DFT results

MgZn4Te5 [P3m1]
functional: r2SCAN meta-GGA
formation energy: -0.65 eV/atom

BaCaGa₄O₈ [Imm2], temperature: 300, carriers: electrons, doping: 19
functional: AMSET in r2SCAN with spin-orbit coupling
mobility of electrons at 300 K by AMSET: 36 cm²/(V s)
Seebeck coefficient with 10¹⁹ electrons per cm³ at 300 K by AMSET: -156 μV/K
peak power factor with electrons at 300 K by AMSET: 3.1 μW/(cm K²)

Se₃Sn₄Te [Pm]
functional: HSE06+D3
formation energy: -0.44 eV/atom

α-Ta5Si3 [I4/mcm], (101) surface
functional: r2SCAN meta-GGA
work function: 4.15 eV

Hf₃N₄Y₂ [P3̄m1], (101̄3) slab
functional: r2SCAN meta-GGA
work function: 2.60 eV

Ca4MnO5 [C2/m], temperature: 300
functional: Boltzmann equation in the hybrid HSE06
mean width of the phonons, as a share of their frequency, in HSE06 at 300 K: 4.8 %
share of the lattice thermal conductivity that is tunnelling between modes at 300 K by the Boltzmann equation in HSE06: 13.30 %

HgIn2O4 [Fd-3m]
functional: r2SCAN meta-GGA
shear modulus: 41 GPa
Young's modulus: 112 GPa

PtScSn [P6̄2c]
functional: DFT (PBEsol)
formation energy: -1.05 eV/atom

Ag₂GeSe₄Sr [I222]
functional: perturbation theory (r2SCAN)
electronic permittivity, as AMSET was given it: 7.2

Ag₂S₃Te [Cc]
functional: r2SCAN+rVV10
volume: 22.6 Å³/atom
lab value: volume 22.90 Å³/atom (diffraction)

Hf₃O₈Sn [P2]
functional: an optimally tuned hybrid (PBE-based, with a spin-orbit correction)
calculated excess of the least direct gap over the band gap, by the optimally tuned hybrid: 0.12 eV

CuAs2O6 [C2/m]
functional: r2SCAN+U
volume: 9.9 Å³/atom

SrLu2Se4 [Pnma]
functional: HSE06 hybrid DFT
calculated least direct gap: 2.19 eV

Al₄C₅Ta₂ [R3̄m]
functional: r2SCAN meta-GGA
least plasma energy over polarisations: 0.97 eV
ratio of the second-greatest to the greatest of the three principal plasma energies: 1
share of sunlight that a flat surface absorbs: 59 %
transmittance of daylight through a film 10 nm thick: 46 %
plasmonic quality −ε1/ε2 at 633 nm: 0.00
reflectance at 633 nm: 29 %

CuLiO₆V₂ [R3], temperature: 300, bands: hse06, carriers: electrons, doping: 19
functional: AMSET without the carriers' screening of phonons (r2SCAN's bands fitted to HSE06's, with spin-orbit coupling)
Seebeck coefficient with 10¹⁹ electrons per cm³ at 300 K by AMSET: -528 μV/K
peak power factor with electrons at 300 K by AMSET: 16.3 μW/(cm K²)
peak power factor with electrons at 300 K by AMSET along the best axis: 23.6 μW/(cm K²)
ratio of the best axis's peak power factor with electrons at 300 K by AMSET to the worst axis's at that doping: 13.4
peak figure of merit with electrons at 300 K for an assumed lattice: 0.44

PdPt4 [I4/m]
functional: r2SCAN meta-GGA
volume: 15.2 Å³/atom